Computed values

Task: estimate the DFT (PBE) result for Ag3LiCl4 [P-43m] ((001) in-plane biaxial strain of -1%).
Answer: mean atomic volume 25.8 Å³/atom

Task: estimate the DFT (PBE) result for In5Ni2Zr4 [P2/m].
Answer: mean atomic volume 20.6 Å³/atom

Task: estimate the DFT-LDA result for high tridymite (SiO2) (-2% uniaxial strain parallel to [1-100]).
Answer: mean atomic volume 16.8 Å³/atom
Measurements on unstrained SiO2 (P63/mmc) find a volume of 15.23 Å³/atom (diffraction).

Task: estimate the r2SCAN meta-GGA result for Sn6PAs3 [R-3m] (P = 0.5 GPa).
Answer: mean atomic volume 29.8 Å³/atom

Q: What does DFT (PBE) give for ZrGe3O8 [C222]?
A: The mean atomic volume is 12.1 Å³/atom.

Task: estimate the DFT (PBEsol) result for rock-salt TiN ((001) in-plane biaxial strain of +1.5%).
Answer: mean atomic volume 9.5 Å³/atom
When unstrained TiN (Fm-3m) is measured, the volume is 9.51 Å³/atom (diffraction).

Q: What does PET-OMAD-S (machine-learned potential) give for ReO3-type WO3 ((001) in-plane biaxial strain of +0.5%)?
A: The mean atomic volume is 13.9 Å³/atom.
In experiments on unstrained WO3 (P21/c), the volume is 13.22 Å³/atom (diffraction).

Task: estimate the PET-MAD-S 1.6 (machine-learned potential) result for CdSrPF [P4/nmm].
Answer: mean atomic volume 20.2 Å³/atom

Q: What does revPBE+D3(BJ) give for B2 AuMg [Pm-3m] ((111) in-plane biaxial strain of -3%)?
A: The mean atomic volume is 16.1 Å³/atom.
Experiment gives unstrained AuMg (Pm-3m) a volume of 17.31 Å³/atom (diffraction).

Q: What does DFT (PBE) give for CeAsO [P4/nmm]?
A: The mean atomic volume is 17.5 Å³/atom.

Q: What does MACE-MPA-0 (machine-learned potential) give for bcc Fe [Im-3m]?
A: The mean atomic volume is 11.9 Å³/atom.
In experiments on it, the volume is 11.70 Å³/atom (8 K, diffraction).

Task: estimate the DFT (PBEsol) result for NiPd2PtSi4 [Pm] ((001) in-plane biaxial strain of -1.5%).
Answer: mean atomic volume 13.8 Å³/atom